[PBEsol] cadmium zinc sulfide (CdZn2S3) in P3m1: volume per atom = 21 Å³ per atom
[PBEsol] Li3Bi in P63/mmc, +2.4% uniaxial strain along [11-20]: strain energy = 1.980 meV per atom, stress along the uniaxial loading direction (positive for tension) = 1.460 GPa
[PBE] CrPO4, two-dimensional structure: magnetization M = 0.5 μ_B/atom
[HSE06@PBE] hafnium zirconium oxide (HfZrO4) in Cmmm, +2% uniaxial strain along [001]: calculated direct band gap = 5.556 eV
[PBE] BaSrTi2O6 in Fm-3m, -3% uniaxial strain along [001]: volume per atom = 13 Å³ per atom
[Stillinger-Weber (force field)] CdHgZn2Te4 in P3m1: bulk modulus = 48 GPa
[PBEsol] C15 ZrZn2 in Fd-3m, -2% uniaxial strain along [001] (remark: doubtful): stress along the uniaxial loading direction (positive for tension) = -3.347 GPa
[HSE06@PBE] zinc-blende InP in F-43m, +1% biaxial strain in the (001) plane: calculated energy gap = 1.0 eV; vs measured: unstrained InP (cubic (-43m), F-43m): band gap 1.35 eV
[LDA] beta-K2Hg3Ge2S8, +3% uniaxial strain along [100]: calculated energy gap = 1.3 eV; vs measured: unstrained K2Hg3Ge2S8 (C2): band gap 2.7 eV
[PBE+U] cesium manganese copper fluoride (Cs3MnCu2F9) in P4/mmm: unit cell dimension a = 4.325 Å, unit-cell edge length c = 12.79 Å
[GLLB-SC] barium aluminum zirconium oxide (BaAl2ZrO6) in R32: calculated energy gap = 5.6 eV
[rev-vdW-DF2] Ge2SSe in Pmn21: unit cell dimension a = 3.787 Å, b lattice parameter = 10.82 Å, calculated density = 4.769 g cm⁻³, mean NN distance = 2.514 Å
[PET-MAD-S 1.6 (machine-learned potential)] indium gallium antimonide (InGaSb2) in Pmmn, at 6 GPa: volume per atom = 24 Å³ per atom
[PBE] calcium scandium tantalum oxide (Ca2ScTaO6) in I4/m (remark: doubtful): hole effective mass (harmonic mean over directions) = 0.814 m_e
[MACE-MPA-0 (machine-learned potential)] ruthenium cobalt palladium silicide (RuCo2PdSi8) in P4/mmm: Voigt–Reuss–Hill shear modulus = 40.74 GPa, polycrystalline Young's modulus (Hill) = 113.0 GPa, elastic stiffness c11 = 210.2 GPa, elastic stiffness c12 = 131.9 GPa, elastic stiffness c13 = 152.9 GPa, elastic stiffness c33 = 198.4 GPa
[PBE+D3(BJ)] Ga8TeSe7 in P3m1: unit cell dimension a = 3.813 Å, unit-cell edge length c = 31.99 Å, calculated density = 5.104 g cm⁻³, mean NN distance = 2.473 Å, shortest Te–X distance (X in the first shell) = 2.610 Å, maximum distance from Te to its first-shell neighbors = 2.610 Å